With MACE-MPA-0 (machine-learned potential), we obtain for AlIn$_3$As$_2$Sb$_2$ (space group P$\bar{4}$m2, #115) a mean atomic volume of 30.9 Å³ per atom.
As measured, unstrained Al2Ti (Cmmm) has a volume of 16.09 Å³/atom (diffraction). Calculations on r-Al$_2$Ti (under biaxial strain of +3% in the (001) plane) with r2SCAN yield a mean atomic volume of 16.3 Å³ per atom.
With r2SCAN, we obtain for Co$_2$MgO$_4$ (space group Fd$\bar{3}$m, #227) a mean atomic volume of 9.4 Å³ per atom.
As measured, NiO (Fm-3m) has a volume of 9.12 Å³/atom (diffraction). Calculations on NiO (space group I4/mmm) with MACE-MPA-0 (machine-learned potential) (remark: not the ground state) yield a mean atomic volume of 9.6 Å³ per atom.
With PET-OMAD-S (machine-learned potential), we obtain for Zn2SnPbAs2Sb2 (space group P1) a mean atomic volume of 28.5 Å³ per atom.
Calculations on Sn4Zr4CN (space group C2/m) with PBEsol yield a mean atomic volume of 18.9 Å³ per atom.
Experiment gives SrO2 (I4/mmm) a volume of 13.76 Å³/atom (diffraction). Calculations on SrO2 (space group Pnma) with PBEsol yield a mean atomic volume of 17.1 Å³ per atom.
With r2SCAN, we obtain for AlIn$_3$ScN$_5$ (space group Imm2, #44) (under biaxial strain of +1% in the (001) plane) a mean atomic volume of 14.3 Å³ per atom.
As measured, CB4Cl6O (R3m) at ambient pressure has a volume of 22.69 Å³/atom (292 K, diffraction). With r2SCAN+D3(BJ), we obtain for CB4Cl6O (space group R3m) (at 1.5 GPa) a mean atomic volume of 19.1 Å³ per atom.
Calculations on AgPtCuAl5 (space group P4mm) with EAM (force field) (remark: doubtful: it relaxed to a cell whose proportions differ from the given one's by over 8%) yield a mean atomic volume of 15.7 Å³ per atom.
When SrV10O15 (Cmce) is measured, the volume is 10.29 Å³/atom (diffraction). Calculations on SrV10O15 (space group Cmce) with r2SCAN (remark: doubtful) yield a mean atomic volume of 10.2 Å³ per atom.
With LDA, we obtain for Al$_4$LaCa (space group F$\bar{4}$3m, #216) a mean atomic volume of 20.7 Å³ per atom.